r2SCAN meta-GGA run on face-centered cubic Pt, +0.75% isotropic strain within the (111) plane finished: density of states within about 0.2 eV of the Fermi energy = 1.744 states/eV per atom, average band velocity magnitude at EF = 4.295 10⁵ m/s, directionally averaged bare plasma frequency = 8.860 eV, ab-plane unscreened plasma frequency = 8.751 eV, bare c-axis plasma frequency ωp,c = 9.075 eV, ρ0λ averaged over transport directions = 3.649 10⁻¹⁶ Ω m² [experimental value: unstrained Pt (Fm-3m): plasma energy 5.1 eV, plasma energy 6.6 eV (300 K, infrared Drude fit)]
r2SCAN meta-GGA run on ZrNb2C2 (space group R-3m, rhombohedral) finished: phonon-limited basal-plane resistivity at 300 K = 16.87 μΩ-cm, phonon contribution to the c-axis resistivity at 300 K = 20.93 μΩ-cm, electron-phonon coupling parameter = 0.242, mean free path of electrons at 300 K = 13.06 nm
DFT-LDA run on AuBiOSe (space group Cmme, orthorhombic) (remark: without LO-TO splitting) finished: ω_max(Γ) = 416 cm-1
PET-MAD-S 1.6 (machine-learned potential) run on Bi2O2Se (space group I4/mmm, tetragonal), +1.5% isotropic strain within the (110) plane finished: atomic volume = 19 Å³/atom [experimental value: unstrained Bi2O2Se (I4/mmm): volume 18.49 Å³/atom (diffraction)]
MS-B86bl run on anatase-type ZrO2 (space group I41/amd) finished: atomic volume = 15 Å³/atom [experimental value: ZrO2 (P21/c): volume 11.74 Å³/atom (diffraction)]
HSE06 hybrid DFT run on Ba2FeH6 (space group Fm-3m) (remark: without LO-TO splitting) finished: ω_max(Γ) = 1524 cm-1
PBE0 run on Cu3PSe4 (space group I-42m, tetragonal) finished: calculated Eg (direct) = 1.958 eV [experimental value: Cu3PSe4 (Pmn21): band gap 1.35 eV (optical band gap)]
DFT (PBEsol) run on BaCuSn2 (space group R-3m, rhombohedral) finished: C13 = 34.97 GPa, C33 = 65.96 GPa, C44 = 38.62 GPa, directionally averaged bare plasma frequency = 4.018 eV, ab-plane unscreened plasma frequency = 4.308 eV, bare c-axis plasma frequency ωp,c = 3.363 eV
r2SCAN meta-GGA run on Li2InI3 (space group P-4m2), at 4 GPa finished: length of lattice vector a = 4.112 Å, c lattice constant = 10.41 Å, mass density = 4.807 g cm⁻³, average nearest-neighbour interatomic distance = 2.765 Å, ⟨dNN⟩ (In site, 8-fold coordination) = 3.504 Å
r2SCAN meta-GGA run on RbKHgTe (space group I-4m2) finished: static εr = 12
HSE06 hybrid DFT run on MoN2F4 (space group P-1), at 4 GPa finished: calculated energy gap = 2.0 eV
DFT-LDA run on Cd2Zn4S2TeSe3 (space group C2), on the lattice of Mg2Zn4S2TeSe3 finished: calculated Eg (direct) = 0.824 eV
DFT (PBEsol) run on IrRh4Al5 (space group P4/m) finished: bulk modulus B = 219 GPa
SCAN run on ordered Sn0.5Ge0.5S0.5Se1.5 (space group P3m1, trigonal) (remark: doubtful: the gap is so narrow that the bands may be inverted) finished: me* = 0.38 mₑ
DFT (PBEsol) run on Ti2Ru4AgAl3 (space group P4mm, tetragonal) finished: bulk modulus B = 184 GPa
PET-OMAD-S (machine-learned potential) run on Zr4PtCu (space group I422) (remark: without LO-TO splitting) finished: ω_max(Γ) = 242 cm-1
r2SCAN meta-GGA run on MgBeSbH (space group P3m1, trigonal) finished: mass density = 4.176 g cm⁻³, average nearest-neighbour interatomic distance = 1.889 Å, length of lattice vector a = 3.942 Å, c lattice constant = 4.611 Å, ⟨dNN⟩ (Mg site, 3-fold coordination) = 2.280 Å
PET-OMAD-S (machine-learned potential) run on ordered Mg0.75Zn0.25S (space group R-3m, rhombohedral) finished: atomic volume = 17 Å³/atom
DFT (PBEsol) run on BaSrAlNbO6 (space group F-43m, cubic) (remark: doubtful: two programs disagree under PBEsol) finished: mean phonon thermal conductivity κph at a temperature of 300 K = 7.004 W/(m K), average lattice thermal conductivity of the isotopically pure crystal at 300 K = 7.019 W/(m K)
HSEsol run on Ba2MoCuN (space group P4/mmm) finished: total magnetic moment per atom = 0.4 Bohr magnetons per atom
rVV10 run on GeZr4S3Se7 (space group P3m1, trigonal) finished: heat of formation = -1.2 eV per atom
r2SCAN meta-GGA run on YSc2InN4 (space group I4/mmm, tetragonal), +1% [110] uniaxial strain finished: mean strain normal to the load axis = -0.215 %
optB86b-vdW run on Sc2MoZn (space group P4/mmm, tetragonal) (remark: doubtful: it includes the strain energy of another functional's geometry) finished: heat of formation = -0.1 eV per atom
MACE-MPA-0 (machine-learned potential) run on PtCo2Si2 (space group P4/mbm, tetragonal) finished: C44 = 62.63 GPa, Hill-averaged Poisson ratio = 0.367, aggregate compressional wave velocity VP = 5.602 km s⁻¹, polycrystalline transverse sound velocity = 2.564 km s⁻¹, elastic-constant Debye temperature TD = 377.2 K